We ran DFT (PBE) on Al3BAs4 (space group P3m1) and found that its V/N is 21 Å^3/atom. We ran DFT (PBEsol) on TaNbN (space group P4/nmm) and found that its V/N is 13 Å^3/atom. When the Ag-Cu-Ni-Sn compound AgCuNiSn (space group Pmn21) is calculated with DFT (PBEsol), the V/N is 15 Å^3/atom. In experiments on Li2Te (Fm-3m), the volume is 22.93 Å³/atom (diffraction). When antifluorite dilithium telluride (space group Fm-3m) is calculated with DFT (PBEsol), the V/N is 22 Å^3/atom. Experiment gives TiO2 (P42/mnm) a volume of 10.41 Å³/atom (diffraction). When titanium(IV) oxide (TiO2) (space group P6222) is calculated with rigid-ion Morse (force field), the V/N is 19 Å^3/atom. Experiment gives TiC (Fm-3m) a volume of 10.13 Å³/atom (diffraction). We ran DFT (PBEsol) on rock-salt titanium(IV) carbide (space group Fm-3m) and found that its V/N is 10 Å^3/atom. We ran vdW-DF-cx on NaGaTe2 (sodium gallium telluride) (space group I4/mcm) and found that its V/N is 28 Å^3/atom. We ran PET-OMAD-S (machine-learned potential) on the Nb-Mo compound NbMo (space group Cmmm) and found that its V/N is 16 Å^3/atom. We ran PET-MAD-S 1.6 (machine-learned potential) on indium gallium zinc oxide (InGaZnO4) (space group R3m) and found that its V/N is 12 Å^3/atom. When the Pd-Ni-Ag compound PdNiAg2 (space group Pmmm) is calculated with EAM (force field), the V/N is 15 Å^3/atom. We ran PBE+D3(BJ) on ordered In0.5Ga0.5Te (space group P63mc) and found that its V/N is 32 Å^3/atom. When In6Se5S (space group Cm) is calculated with MACE-MPA-0+D3(BJ) (machine-learned potential), the V/N is 30 Å^3/atom. We ran DFT (PBEsol) on Hf2Sn2SeS7 (space group P1) and found that its V/N is 20 Å^3/atom. As measured, SrTiO3 (I4/mcm) has a volume of 11.84 Å³/atom (diffraction). When tetragonal strontium titanium oxide is calculated with DFT (PBEsol), the V/N is 12 Å^3/atom. We ran DFT (PBEsol) on lutetium orthoniobate (LuNbO4) (space group Cmmm) and found that its V/N is 13 Å^3/atom. In the lab, MgV2O6 (C2/m) shows a volume of 11.28 Å³/atom (diffraction). We ran r2SCAN meta-GGA on MgV2O6 (space group C2/m) and found that its V/N is 11 Å^3/atom.